Computed values

compound  symmetry  functional  result  measured
1T-TiSe₂  -  PBEsol  orientation-averaged shear modulus G 25.9 GPa; Young's modulus (isotropic average) 62.7 GPa; ν (polycrystalline) 0.209; single-crystal elastic constant C11 115 GPa; single-crystal elastic constant C12 25.7 GPa; single-crystal elastic constant C13 14.1 GPa  C11 = 120 GPa, C12 = 42 GPa
rutile FeF2  P42/mnm  PBE  orientation-averaged shear modulus G 31.6 GPa; Young's modulus (isotropic average) 85.4 GPa; ν (polycrystalline) 0.351; single-crystal elastic constant C11 113 GPa; single-crystal elastic constant C12 83.9 GPa; single-crystal elastic constant C13 79.7 GPa  C11 = 126.5 GPa (1.5 K), C12 = 98.72 GPa (1.5 K), C13 = 93.04 GPa (1.5 K)
monoclinic PbCrO₄  P2₁/c, no. 14  optB86b-vdW  orientation-averaged shear modulus G 21.8 GPa; Young's modulus (isotropic average) 57.2 GPa; ν (polycrystalline) 0.313; single-crystal elastic constant C11 111 GPa; single-crystal elastic constant C12 23.5 GPa; single-crystal elastic constant C13 32.2 GPa  -
hexagonal AlTi₄N₃  P6₃/mmc, no. 194  OFR2  orientation-averaged shear modulus G 162 GPa; Young's modulus (isotropic average) 387 GPa; ν (polycrystalline) 0.198; single-crystal elastic constant C11 434 GPa; single-crystal elastic constant C12 111 GPa; single-crystal elastic constant C13 111 GPa  shear modulus = 127 GPa (polycrystal, 295 K, ultrasonic pulse-echo), Young's modulus = 310 GPa (polycrystal, 295 K, ultrasonic pulse-echo), Poisson's ratio = 0.22 (polycrystal, 295 K, ultrasonic pulse-echo)
sillenite Bi₁₂GeO₂₀  -  revTPSS  orientation-averaged shear modulus G 33.8 GPa; Young's modulus (isotropic average) 85.1 GPa; ν (polycrystalline) 0.261; single-crystal elastic constant C11 124 GPa; single-crystal elastic constant C12 27.3 GPa; single-crystal elastic constant C13 27.3 GPa  shear modulus = 32 GPa, Young's modulus = 82 GPa, Poisson's ratio = 0.216 (cubic, single crystal, 295 K, Hill average of single-crystal constants, adiabatic, resonance), C11 = 128 GPa (single crystal, constant electric field), C12 = 30.5 GPa (single crystal, constant electric field)
spinel ZnFe2O4  Fd-3m  HSE06+D3  orientation-averaged shear modulus G 78.9 GPa; Young's modulus (isotropic average) 208 GPa; ν (polycrystalline) 0.320; single-crystal elastic constant C11 265 GPa; single-crystal elastic constant C12 157 GPa; single-crystal elastic constant C13 157 GPa  shear modulus = 62.5 GPa (single crystal, Hill average of ultrasonic elastic constants of Watanabe et al.), C11 = 233.8 GPa (single crystal, 0 K, ultrasound velocity), C12 = 148.4 GPa (ultrasonic phase comparison)
B1 CrN  -  OFR2  orientation-averaged shear modulus G 178 GPa; Young's modulus (isotropic average) 438 GPa; ν (polycrystalline) 0.230  Young's modulus = 400 GPa (298 K); CrN (Fm-3m): Poisson's ratio = 0.22 (film)
orthorhombic BeSiN₂  -  MS2  orientation-averaged shear modulus G 185 GPa; Young's modulus (isotropic average) 441 GPa; ν (polycrystalline) 0.190; single-crystal elastic constant C11 526 GPa; single-crystal elastic constant C12 126 GPa; single-crystal elastic constant C13 82.2 GPa  -
spinel CdCr₂Se₄  -  B3LYP  orientation-averaged shear modulus G 29.7 GPa; Young's modulus (isotropic average) 77.4 GPa; ν (polycrystalline) 0.302; single-crystal elastic constant C11 92.4 GPa; single-crystal elastic constant C12 51.5 GPa; single-crystal elastic constant C13 51.5 GPa  -
orthorhombic CaSnO₃  Pnma, no. 62  BEEF-vdW  orientation-averaged shear modulus G 77.3 GPa; Young's modulus (isotropic average) 195 GPa; ν (polycrystalline) 0.264; single-crystal elastic constant C11 257 GPa; single-crystal elastic constant C12 83.4 GPa; single-crystal elastic constant C13 95.5 GPa  shear modulus = 88 GPa (powder, ultrasonic interferometry)
hematite (Fe₂O₃)  -  vdW-DF2  orientation-averaged shear modulus G 60.2 GPa; Young's modulus (isotropic average) 160 GPa; ν (polycrystalline) 0.326; single-crystal elastic constant C11 261 GPa; single-crystal elastic constant C12 126 GPa; single-crystal elastic constant C13 93.9 GPa  shear modulus = 91 GPa (hematite, 298 K, isotropic average), Young's modulus = 200 GPa (hematite, approximate), Poisson's ratio = 0.311 (298 K), C11 = 355.9 GPa (single crystal, 298 K, ultrasonic)
rock-salt LaTe  Fm-3m, no. 225  PBE  orientation-averaged shear modulus G 21.4 GPa; Young's modulus (isotropic average) 56.9 GPa; ν (polycrystalline) 0.328; single-crystal elastic constant C11 139 GPa; single-crystal elastic constant C12 13.3 GPa; single-crystal elastic constant C13 13.3 GPa  -
B1 HfC  -  r2SCAN  orientation-averaged shear modulus G 195 GPa; Young's modulus (isotropic average) 463 GPa; ν (polycrystalline) 0.186; single-crystal elastic constant C11 520 GPa; single-crystal elastic constant C12 109 GPa; single-crystal elastic constant C13 109 GPa  shear modulus = 179 GPa (rock salt), Young's modulus = 421 GPa (298 K), Poisson's ratio = 0.18 (cubic), C11 = 500 GPa (B1 NaCl, 298 K), C12 = 114 GPa (B1 NaCl, 298 K)
hexagonal Ti₂CS  P6₃/mmc, no. 194  BLYP  orientation-averaged shear modulus G 118 GPa; Young's modulus (isotropic average) 284 GPa; ν (polycrystalline) 0.206; single-crystal elastic constant C11 302 GPa; single-crystal elastic constant C12 87.9 GPa; single-crystal elastic constant C13 86.7 GPa  shear modulus = 125 GPa (211 MAX phase), Young's modulus = 290 GPa (211 MAX phase), Poisson's ratio = 0.16 (ultrasonic pulse-echo sound velocities)
hexagonal Bi₂Ge₃O₉  P6₃/m, no. 176  r2SCAN+rVV10  orientation-averaged shear modulus G 36.5 GPa; Young's modulus (isotropic average) 90.7 GPa; ν (polycrystalline) 0.242; single-crystal elastic constant C11 121 GPa; single-crystal elastic constant C12 22.9 GPa; single-crystal elastic constant C13 38.2 GPa  -
trippkeite (CuAs₂O₄)  -  vdW-DF2  orientation-averaged shear modulus G 10.5 GPa; Young's modulus (isotropic average) 27.6 GPa; ν (polycrystalline) 0.319; single-crystal elastic constant C11 24.2 GPa; single-crystal elastic constant C12 20.2 GPa; single-crystal elastic constant C13 13.3 GPa  -
fluorite CaF₂  -  AM05  orientation-averaged shear modulus G 40.3 GPa; Young's modulus (isotropic average) 104 GPa; ν (polycrystalline) 0.287; single-crystal elastic constant C11 160 GPa; single-crystal elastic constant C12 41.4 GPa; single-crystal elastic constant C13 41.4 GPa  shear modulus = 42 GPa (cubic, 293 K, polycrystal average from single-crystal data), Young's modulus = 110 GPa, Poisson's ratio = 0.28 (single crystal, typical value), C11 = 164.94 GPa (fluorite, single crystal, 295.5 K, adiabatic), C12 = 43.3 GPa (fluorite, single crystal)
CdTe  -  r2SCAN  orientation-averaged shear modulus G 14.3 GPa; Young's modulus (isotropic average) 38.4 GPa; ν (polycrystalline) 0.342; single-crystal elastic constant C11 51.8 GPa; single-crystal elastic constant C12 34.8 GPa; single-crystal elastic constant C13 34.8 GPa  shear modulus = 13.9 GPa (polycrystal), Young's modulus = 36.5 GPa (polycrystal, 298 K, hot-pressed Irtran), Poisson's ratio = 0.41 (zincblende), C11 = 53.5 GPa (300 K), C12 = 37.4 GPa (single crystal, 300 K)
antifluorite Be₂B  -  rVV10  orientation-averaged shear modulus G 115 GPa; Young's modulus (isotropic average) 273 GPa; ν (polycrystalline) 0.191; single-crystal elastic constant C11 263 GPa; single-crystal elastic constant C12 89.3 GPa; single-crystal elastic constant C13 89.3 GPa  shear modulus = 123 GPa (ceramic, ultrasonic velocity)
body-centered cubic Ba  -  r2SCAN+rVV10  orientation-averaged shear modulus G 6.25 GPa; Young's modulus (isotropic average) 15.1 GPa; ν (polycrystalline) 0.212; single-crystal elastic constant C11 13.3 GPa; single-crystal elastic constant C12 6.5 GPa; single-crystal elastic constant C13 6.5 GPa  shear modulus = 4.86 GPa (bcc, 298 K, annealed), Young's modulus = 12.4 GPa (BCC, 298 K), Poisson's ratio = 0.28 (bcc), C11 = 12.6 GPa (single crystal), C12 = 8 GPa (single crystal)
Cu  -  RPBE  orientation-averaged shear modulus G 47.1 GPa; Young's modulus (isotropic average) 125 GPa; ν (polycrystalline) 0.332; single-crystal elastic constant C11 158 GPa; single-crystal elastic constant C12 108 GPa; single-crystal elastic constant C13 108 GPa  shear modulus = 46 GPa (298 K, annealed), Young's modulus = 117 GPa (fcc), Poisson's ratio = 0.326, C11 = 170 GPa (fcc, single crystal, listed beside 0 K calculations), C12 = 121.4 GPa (A1, single crystal, 298 K, adiabatic)
cubic RbBH4  F-43m  rev-vdW-DF2  orientation-averaged shear modulus G 8.58 GPa; Young's modulus (isotropic average) 21.6 GPa; ν (polycrystalline) 0.256; single-crystal elastic constant C11 37.1 GPa; single-crystal elastic constant C12 3.6 GPa; single-crystal elastic constant C13 3.6 GPa  -
dhcp La  -  AM05  orientation-averaged shear modulus G 18.2 GPa; Young's modulus (isotropic average) 44.0 GPa; ν (polycrystalline) 0.210; single-crystal elastic constant C11 52.1 GPa; single-crystal elastic constant C12 17.1 GPa; single-crystal elastic constant C13 7.9 GPa  shear modulus = 14.3 GPa (4-layer polytype, CRC handbook value), Young's modulus = 38 GPa (dhcp), Poisson's ratio = 0.288 (A3 (hexagonal))
half-Heusler GdPdBi  -  LDA  orientation-averaged shear modulus G 42.8 GPa; Young's modulus (isotropic average) 111 GPa; ν (polycrystalline) 0.303; single-crystal elastic constant C11 153 GPa; single-crystal elastic constant C12 65.0 GPa; single-crystal elastic constant C13 65.0 GPa  Young's modulus = 102 GPa (half-Heusler, polycrystal, spark plasma sintered, PEM)